Computed values

cubic InP (F-43m, #216), biaxially strained by +3% in the (001) plane by CHGNet 0.3.0 (machine-learned potential) → volume 26.6 Å³ per atom [experiment: unstrained InP (F-43m): volume = 25.27 Å³/atom (diffraction)]
MoPI (P-6m2, #187), under an applied pressure of 2 GPa by rev-vdW-DF2 → volume 20.0 Å³ per atom